DFT results

Measurements on ZnSnAs2 (chalcopyrite, I-42d) find a density of 5.53 g/cm³ (pycnometric).
Q: What does GGA-PBEsol give for ZnSnAs2 (space group R3m)?
A: The lattice constant a is 4.139 Å, the lattice constant c is 20.18 Å, the density is 5.558 g/cm³ and the mean distance to the nearest neighbour is 2.495 Å.

Q: What does BLYP give for ordered CaC2N2Se0.5S1.5 (space group P1) (remark: doubtful)?
A: The hole mass (harmonic mean over directions) is 1.729 m_e.

Task: estimate the GGA-PBEsol result for ordered Zn0.8Cd0.2S0.6Te0.4 (space group P1).
Answer: volume 23.3 Å³ per atom

Task: estimate the r²SCAN result for HfZr2CN2 (space group Immm).
Answer: phonon-limited resistivity at 300 K 13.0 μΩ cm

Task: estimate the AM05 result for PdPt2Sb2 (space group R-3m).
Answer: bulk modulus 138 GPa

Task: estimate the TM result for Mg3GeTe4 (space group I-42m).
Answer: volume 34.1 Å³ per atom

Q: What does PBE0-1/3 give for BaSr2Ti3O9 (space group P4/mmm) (fixed BaSr2Hf3O9 cell)?
A: The theoretical band gap is 4.32 eV.

Experiment gives SrNb2O6 (P21/c) a static permittivity of 28 (polycrystal, 92% dense, 295 K, dielectric spectroscopy).
Task: estimate the GGA-PBEsol result for SrNb2O6 (space group Pbam).
Answer: static dielectric constant 53.3

Task: estimate the r²SCAN result for HfTi5N6 (space group P4/mmm).
Answer: theoretical band gap 0.00 eV

Task: estimate the GGA-PBEsol result for Y2Sc3In2N7 (space group R3m).
Answer: lowest optical phonon at the zone centre (negative if imaginary) 62.96 cm⁻¹

Task: estimate the HSE result for CuRh3 (space group I4/mmm).
Answer: volume 13.1 Å³ per atom

Q: What does TM give for V2AlC MAX phase (-1.5% equibiaxial strain in (11-20))?
A: The density of states within about 0.2 eV of the Fermi level is 0.537 states/eV per atom, the energy relative to the unstrained cell is 6.830 meV/atom and the mean in-plane stress, positive in tension is -6.314 GPa.